| Formula | Symmetry | Functional | Volume per atom [A^3/atom] | experiment |
|---|---|---|---|---|
| Rh2YCa | P4/mmm | DFT (PBEsol) | 19 | - |
| Pd6AuSn | P-6m2 | DFT (r2SCAN) | 16 | - |
| Tl2LaAcTe3Se | Pm | SevenNet-l3i5 (machine-learned potential) | 39 | - |
| Cu2SiSe2S | Cmc21 | DFT (PBEsol) | 19 | - |
| MgO | Cm | rigid-ion Morse (force field) | 12 | MgO (Fm-3m): volume 9.44 Å³/atom (diffraction) |
| AlGa5P4Sb2 | Cm | DFT (PBEsol) | 23 | - |
| Ga4PSb3 | P-43m | DFT (LDA) | 26 | - |
| InAgYBa | Imm2 | PET-OMAD-S (machine-learned potential) | 29 | - |
| Pb4STeSe2 | P21/m | hybrid DFT (HSE06) | 30 | - |
| In5AgMg4 | P4/mmm | DFT (PBEsol) | 22 | - |
| Zr3Sn2Se8 | C2/m | hybrid DFT (HSE06) | 29 | - |
| Fr5Br2I3 | C2/m | DFT (r2SCAN) | 58 | - |
| Cs2KAu3C6 | C2/m | hybrid DFT (HSE06) | 29 | - |
| InMgBa4 | P4/mmm | DFT (PBEsol) | 45 | - |
| Pb4CdSeS2Te2 | C2/m | DFT (PBEsol) | 28 | - |
| V5Nb5TiTa | P2/m | DFT (PBEsol) | 16 | - |
| Bi3InSSeTe4 | Cm | r2SCAN+D3(BJ) | 32 | - |
| BaSr2LaRuZnO8 | Amm2 | DFT (r2SCAN) | 14 | - |
| In3Ni3Lu2Y | Amm2 | DFT (PBEsol) | 19 | - |
| VNbCdO6 | Amm2 | DFT (PBEsol) | 19 | - |
| Sc2Sb2SeS5 | Pm | rVV10 | 24 | - |
| Al3Ca2Se6 | C2/m | r2SCAN+D3(BJ)-ATM | 23 | - |
| AgTi2 | I4/mmm | DFT (PBEsol) | 17 | - |
| Pb2Sn2MgSe5 | Cm | DFT (r2SCAN) | 27 | - |